Calculated properties

At the the Hubbard-I limit (on PBEsol, with multiplets scaled to measurement) level, the Gd-Au compound GdAu2 (space group I4/mmm, no. 139) shows a valence state of the f-block ion (Hubbard-I limit) of 3 and an energy to transfer an electron from the valence band to the f shell (Hubbard-I) of 4.7 eV.